DFT results

Compound  Space group  Case  Functional  Remark  Result  expt.
β-KrF2  P42/mnm  at 0.5 GPa  DFT-HSE06  -  calculated E_g 4.71 eV  -
Y4Au3Li  No. 123  -1.2% isotropic strain within the (001) plane  DFT-HSE06  -  calculated E_g 0.00 eV  -
TiMoN2  No. 174  -  PBEsol+DMFT  -  calculated E_g 0.00 eV  -
HfNi4Ga  Cmmm  -  DFT-PBEsol  -  bulk resistivity at room temperature 15.9 micro-ohm cm  -
hcp iron  No. 194  +1.5% isotropic strain within the (11-20) plane  DFT-PBEsol  -  mean atomic volume 10.0 Å³ per atom  unstrained Fe (Im-3m): volume = 11.64 Å³/atom (10 K, diffraction)
Ti3MoAl2  No. 164  -  PET-MAD-S 1.6 (machine-learned potential)  -  formation energy per atom -0.40 eV per atom  -
CsRb2NbSe3Te  Cm  -  DFT (LDA)  -  direction-averaged hole mass m_h (harmonic mean) 2.333 m_0  -
CuPt-ordered Ga2SbAs  R3m  1 + 1 superlattice  DFT-PBEsol  -  DOS near E_F (about ±0.4 eV) 0.053 states/eV per atom  -
CuAl2Se3Br  No. 8  -  DFT-r2SCAN  -  volumetric mass density 4.202 g cm⁻³; average nearest-neighbor distance 2.368 Å; a-axis length 12.94 Å; b-axis length 3.870 Å; lattice constant c 6.933 Å; β angle of the conventional unit cell 98.53 °  -
Mo4InC2As  No. 187  cell parameters taken from V4InC2As  DFT-r2SCAN  -  ρ_ph(300 K) in the ab plane 38.45 micro-ohm cm; phonon contribution to the c-axis resistivity at room temperature 169.9 micro-ohm cm; electron-phonon coupling strength λ 1.206; electronic mean free path at room temperature 1.984 nm  -
PNO  P32  -  AFQMC  -  cohesive energy 4.919 eV per atom  -
Ba2AgCu  R3m  -  DFT-r2SCAN  -  mean atomic volume 39.0 Å³ per atom  -
In2HfZn3  P4/mmm  -  WC  -  DOS near E_F (about ±0.2 eV) 0.385 states/eV per atom  -
MnAl2Si  P63/mmc  -  SevenNet-l3i5 (machine-learned potential)  without LO-TO splitting  top zone-centre optical mode 354 1/cm  -
BiSbS2O2  No. 63  -  SOGGA  doubtful: the cell and its end members may not have kept one structure  enthalpy of mixing ΔH_mix from the I4/mmm end members BiSO and SbSO -11.23 meV/atom  -
TiMo2Sb  No. 131  -  DFT-PBEsol  -  bulk resistivity at room temperature 25.5 micro-ohm cm  -